Simulation summary

compound; space group; system; experiment; theory; remark; result
rhombohedral lanthanum orthoferrite; -; biaxial ε∥ = +1.2%, (0001) plane; unstrained LaFeO3 (orthorhombic perovskite, Pnma): ordered moment = 4.6 μB (for Fe); PBEsol+SOC; -; "electronic density of states near the Fermi level (within about 0.2 eV) 0.558 states/eV per atom; maximum atom-resolved spin moment 3.269 Bohr magnetons; maximum absolute site-resolved orbital moment m_orb 0.057 Bohr magnetons"
CuPd5Ti2; I4/mmm; (001)-plane biaxial strain: -3.6%, cell clamped out of plane; -; DFT (r2SCAN); doubtful: two programs disagree under PBEsol; "electronic density of states near the Fermi level (within about 0.2 eV) 0.662 states/eV per atom; maximum atom-resolved spin moment 0.505 Bohr magnetons"
Al2CNSc6; Fm-3m; -; -; MS1; -; E_f -0.9 eV/atom
CdHgZn2S4; R3m; -; -; hybrid DFT (HSE06); -; E_f -0.7 eV/atom
KS2Y; R-3m; biaxial ε∥ = +1%, (11-20) plane; -; PET-OMAD-S (machine-learned potential); -; minimum optical phonon frequency ω_min at the Γ point (imaginary modes negative) 96.05 cm⁻¹
GeO6Se2; P2_1/c; biaxial ε∥ = -0.5%, (100) plane; -; DFT (r2SCAN); without LO-TO splitting; ω_max(Γ) 855 cm⁻¹
Ge2Mn2Y; I4/mmm; -; -; BEEF-vdW; -; V/N 17 Å³ per atom
Ge5Si3C2; R3m; -; -; PET-MAD-S 1.6 (machine-learned potential); without LO-TO splitting; ω_max(Γ) 661 cm⁻¹